## Al11Mn13Cu4Te32 (space group P-4)
r2SCAN+rVV10 results
V/N: 30.0 Å^3/atom

## Mo4N2H (space group P-3m1)
r2SCAN results
V/N: 10.5 Å^3/atom

## FeNbO4 (space group P21212)
r2SCAN+U results
V/N: 11.0 Å^3/atom
measured: FeNbO4 (P2/c): volume 10.82 Å³/atom (diffraction)

## KCaH3 (space group Pnma)
r2SCAN results
V/N: 17.5 Å^3/atom